Simulation summary

Task: estimate the DD-r²SCANH with spin-orbit coupling result for CsSb3O8 (space group C2/c).
Answer: calculated electronic band gap 5.7 eV

Task: estimate the r²SCAN+rVV10 result for FeBiSb14Te24 (space group Cm).
Answer: calculated electronic band gap 0.2 eV

Task: estimate the r2SCAN meta-GGA result for PtCd8Zn7Si16P32 (space group I-4).
Answer: calculated electronic band gap 0.6 eV

Task: estimate the HSE06 hybrid DFT result for InCs2Cl5 (space group P4/mmm).
Answer: calculated electronic band gap 4.2 eV

Task: estimate the G0W0 with spin-orbit coupling result for ordered Cd0.2Zn0.8Se0.8S0.2 (space group Imm2).
Answer: calculated electronic band gap 2.5 eV

Task: estimate the r2SCAN meta-GGA result for CsCl-type CdSr.
Answer: calculated electronic band gap 0.0 eV

Task: estimate the HSE06 hybrid DFT result for NaPO3 (sodium metaphosphate) (space group P-1).
Answer: calculated electronic band gap 7.2 eV

Q: What does HSE06 hybrid DFT give for Sn2MgO3 (space group Pnma)?
A: The calculated electronic band gap is 1.6 eV.

Q: What does DD-r²SCANH with spin-orbit coupling give for corundum-type Ta2Mg4O9?
A: The calculated electronic band gap is 7.3 eV.

Q: What does HSE06 hybrid DFT give for SbSe2 (space group C2/m)?
A: The calculated electronic band gap is 1.3 eV.

Q: What does r2SCAN meta-GGA give for HgAg2SiO4 (space group P212121) (spin-restricted)?
A: The calculated electronic band gap is 0.9 eV.

When SnZnLi2S4 (Pc) is measured, the band gap is 2.87 eV (powder, diffuse reflectance).
Task: estimate the HSE06 hybrid DFT result for SnZnLi2S4 (space group I-4).
Answer: calculated electronic band gap 3.3 eV

Task: estimate the r2SCAN meta-GGA result for Gd3Cu3Sb4 (space group I-43d).
Answer: calculated electronic band gap 0.3 eV

Q: What does HSE06 hybrid DFT give for Cu2GeO3 (space group Cc)?
A: The calculated electronic band gap is 1.6 eV.

As measured, InTi2N (P63/mmc) has a band gap of 0 eV (Cr2AlC type, a metal, no gap).
Task: estimate the HSE06 hybrid DFT result for InTi2N (space group P63/mmc).
Answer: calculated electronic band gap 0.0 eV

Task: estimate the DD-r²SCANH with spin-orbit coupling result for SnIn2ZnO6 (space group R3).
Answer: calculated electronic band gap 3.9 eV

Q: What does HSE06+D3 give for Ga2SiSe (space group I-42d)?
A: The calculated electronic band gap is 1.8 eV.

In the lab, HgIn2S4 (Fd-3m) shows a band gap of 2.0 eV (spinel).
Q: What does DD-RSH-CAM with spin-orbit coupling give for HgIn2S4 (space group Fd-3m)?
A: The calculated electronic band gap is 1.7 eV.

Task: estimate the r2SCAN meta-GGA result for Zn9Cu2Zr (space group I41/amd).
Answer: calculated electronic band gap 0.0 eV

Q: What does HSE06+D3 give for C2S2F4 (space group Pbca)?
A: The calculated electronic band gap is 4.7 eV.

Q: What does HSE06 hybrid DFT give for Pb2Li2S3 (space group P-3m1)?
A: The calculated electronic band gap is 1.6 eV.

Task: estimate the GW (G₀W₀@r²SCAN) result for ordered Sr0.25Ca0.75O (space group Pm-3m) (start: r²SCAN).
Answer: calculated electronic band gap 6.1 eV

Task: estimate the HSE06 hybrid DFT result for Ca2Al2Te2S3 (space group P-3m1).
Answer: calculated electronic band gap 3.1 eV

Q: What does r2SCAN meta-GGA give for AlAu4Cu5 (space group P-1)?
A: The calculated electronic band gap is 0.0 eV.